Simulation summary

1. tungsten disulfide (space group #194), in the unit cell of WSe2: LDA bulk elastic modulus 28 GPa [experiment: unstrained WS2 (P63/mmc): bulk modulus = 61 GPa]
2. Al3P2As (space group #156): WC bulk elastic modulus 82 GPa
3. CsCl-type RuGa: r2SCAN bulk elastic modulus 224 GPa
4. SnSi3C2Ge2 (space group #6): PET-OMAD-S (machine-learned potential) bulk elastic modulus 95 GPa
5. NaPt2S3 (space group #166): PET-OMAD-S (machine-learned potential) bulk elastic modulus 36 GPa
6. beta-magnesium arsenide (space group #164): PET-OMAD-S (machine-learned potential) bulk elastic modulus 54 GPa
7. MnFeCo (space group #107): MACE-MPA-0 (machine-learned potential) bulk elastic modulus 93 GPa
8. Sc3GaN (space group #221): PBEsol bulk elastic modulus 120 GPa
9. vanadium nitride (space group #225): PBEsol bulk elastic modulus 346 GPa [experiment: VN (Fm-3m): bulk modulus = 267.7 GPa (film, from elastic constants measured by line-focus acoustic microscopy)]
10. rock-salt indium nitride: PBE bulk elastic modulus 159 GPa [experiment: bulk modulus = 163 GPa (rock-salt, high-pressure phase, zero-pressure value, energy-dispersive XRD)]
11. HfAlN (space group #157): MACE-MPA-0 (machine-learned potential) bulk elastic modulus 172 GPa
12. wurtzite boron phosphide: LDA bulk elastic modulus 177 GPa [experiment: BP (F-43m): bulk modulus = 173 GPa]
13. NbP2 (space group I4/mmm): MACE-MPA-0 (machine-learned potential) bulk elastic modulus 223 GPa
14. Mg2CdZnO4 (space group #12): MACE-MPA-0 (machine-learned potential) bulk elastic modulus 146 GPa
15. TaVW2 (space group #47): PET-MAD-S 1.6 (machine-learned potential) bulk elastic modulus 198 GPa
16. In2GaAlSb4 (space group #160): PBEsol bulk elastic modulus 47 GPa
17. Fe2Co2Ni (space group #160): MEAM (force field) bulk elastic modulus 192 GPa
18. Ag2TaSbO6 (space group #148): SevenNet-l3i5 (machine-learned potential) bulk elastic modulus 178 GPa
19. HfZr2SnO8 (space group C222): MACE-MPA-0+D3(BJ) (machine-learned potential) bulk elastic modulus 159 GPa
20. L12 Pd3Pt (space group Pm-3m): PBE bulk elastic modulus 189 GPa
21. β-NiZn (space group #221): PET-MAD-S 1.6 (machine-learned potential) bulk elastic modulus 152 GPa
22. AlCoPtNi (space group #25): PET-OMat-S (machine-learned potential) bulk elastic modulus 180 GPa
23. Li2LaCd (space group #225): MACE-MPA-0 (machine-learned potential) bulk elastic modulus 23 GPa
24. TaNbC (space group P2/m): PET-OMat-S (machine-learned potential) bulk elastic modulus 221 GPa
25. ZnSiN2 (space group R3m): PBEsol bulk elastic modulus 186 GPa
26. L12 ZrIr3: r2SCAN bulk elastic modulus 291 GPa
27. Ga4SbAs3 (space group #215), in the unit cell of In4SbAs3: PBE+D3 bulk elastic modulus 18 GPa
28. BiSe (space group P21/c): LDA bulk elastic modulus 36 GPa
29. RuCu (space group #156): MACE-MPA-0 (machine-learned potential) bulk elastic modulus 201 GPa
30. B3PAsSb (space group #44): LDA bulk elastic modulus 140 GPa
31. fcc tin: PET-OMat-S (machine-learned potential) bulk elastic modulus 46 GPa [experiment: Sn (β, I41/amd): bulk modulus = 58.2 GPa (293 K)]
32. Ru4Ge3Si (space group #146): PET-MAD-S 1.6+D3(BJ) (machine-learned potential) bulk elastic modulus 158 GPa